First-principles data

crystal & space group & case & functional & remark & result & measured \\
\hline
hexagonal MoTi2B6 & P6/mmm, hexagonal & - & HSE06 & - & calculated band gap 0.00 eV & - \\
tetragonal CdTi2 & I4/mmm, tetragonal & - & r²SCAN+rVV10 & - & volume 18.0 Å³ per atom & volume 18.36 Å³/atom (diffraction) \\
tetragonal ordered Mg0.75Zn0.25Se & I-42m, tetragonal & - & PBEsol & - & hole mass (harmonic mean over directions) 0.420 m_e; shear modulus (Hill average) 17.28 GPa; Young's modulus (Hill average) 46.61 GPa; elastic constant C11 64.82 GPa; elastic constant C12 44.43 GPa & - \\
tetragonal Ga2S2Te & I4_1md, tetragonal & +0.75% biaxial strain in the (110) plane & PBEsol & - & volume 25.5 Å³ per atom & - \\
tetragonal Al5GaP6 & P-4m2, tetragonal & at 3 GPa & evGW@r²SCAN & - & calculated smallest direct gap 2.448 eV & - \\
cubic MoV4Zr & F-43m, cubic & - & PET-MAD-S 1.6 (machine-learned potential) & without LO-TO splitting & highest zone-center phonon 317 cm⁻¹ & - \\
trigonal SnSiC & P-3m1, trigonal & -1.5% uniaxial strain along [1-100] & PBEsol & - & lowest optical phonon at the zone centre (negative if imaginary) 69.97 cm⁻¹ & - \\
Ba2SrTeO6 & R-3 & - & PBEsol & - & lowest optical phonon at the zone centre (negative if imaginary) 37.64 cm⁻¹ & - \\
cubic InLiC & F-43m, cubic & - & PBEsol+D3(BJ) & - & formation energy 0.35 eV per atom & - \\
cubic Tl2PdF6 & Fm-3m, cubic & -1.5% uniaxial strain along [110] & mBJ & - & calculated smallest direct gap 2.430 eV & - \\
BAl3P3As & Pm & - & LDA & without LO-TO splitting & highest zone-center phonon 634 cm⁻¹ & - \\
rhombohedral Bi3AsSe6 & R3m, rhombohedral & - & MACE-MPA-0+D3(BJ) (machine-learned potential) & - & formation energy -0.36 eV per atom & - \\
HfZrRh2P2 & R3m & - & r2SCAN & - & volume 17.5 Å³ per atom & - \\
cubic PdFe4Zr & F-43m, cubic & - & PBEsol & - & magnetic moment 1.33 μB per atom & - \\
LuTiSbO6 & P312 & - & PBEsol & without LO-TO splitting & highest zone-center phonon 671 cm⁻¹ & - \\
hexagonal SnIn & P-6m2, hexagonal & - & r2SCAN & - & resistivity times mean free path, ρλ (in the basal plane) 7.076 10⁻¹⁶ Ω m²; resistivity times mean free path, ρλ (along c) 7.082 10⁻¹⁶ Ω m² & - \\
tetragonal GaY2 & I4/mcm, tetragonal & - & PBEsol & - & elastic constant C33 85.02 GPa; elastic constant C44 25.78 GPa; Drude plasma energy (mean over directions) 2.850 eV; Drude plasma energy (in the basal plane) 2.486 eV; Drude plasma energy (along c) 3.465 eV; resistivity times mean free path, ρλ (mean over directions) 14.59 10⁻¹⁶ Ω m² & - \\
hexagonal PtScP & P-6m2, hexagonal & - & PET-OMAD-S (machine-learned potential) & - & elastic constant C44 55.41 GPa; Poisson's ratio (Hill average) 0.330; longitudinal speed of sound in a polycrystal 4.578 km/s; transverse speed of sound in a polycrystal 2.308 km/s; elastic Debye temperature 303.5 K & - \\
CoIn2Cu & P4/mmm & - & PBEsol & not the ground state & elastic constant C12 101.4 GPa; elastic constant C13 109.5 GPa; elastic constant C33 142.2 GPa; elastic constant C44 63.38 GPa; largest spin moment on one atom 0.702 μB; Poisson's ratio (Hill average) 0.350 & - \\
rhombohedral TaS2 & R-3m, rhombohedral & -1.6% biaxial strain in the (0001) plane & r²SCAN+D3(BJ) & - & calculated band gap 0.00 eV & - \\
tetragonal TaLaBa2O6 & I4/m, tetragonal & - & HSE06 & - & density 7.127 g/cm³; mean distance to the nearest neighbour 2.190 Å; lattice constant a 6.069 Å; lattice constant c 8.734 Å; mean distance from the La site to its 6 nearest neighbours 2.380 Å & - \\
rhombohedral Pb2ScNaO6 & R3, rhombohedral & - & LDA & doubtful & hole mass (harmonic mean over directions) 3.128 m_e & - \\
Zn2SnSiAs3P & P1 & - & PBEsol & - & volume 22.4 Å³ per atom & - \\
orthorhombic Ca2SbF & Pmmn, orthorhombic & - & PET-MAD-S 1.6 (machine-learned potential) & - & formation energy -2.29 eV per atom & - \\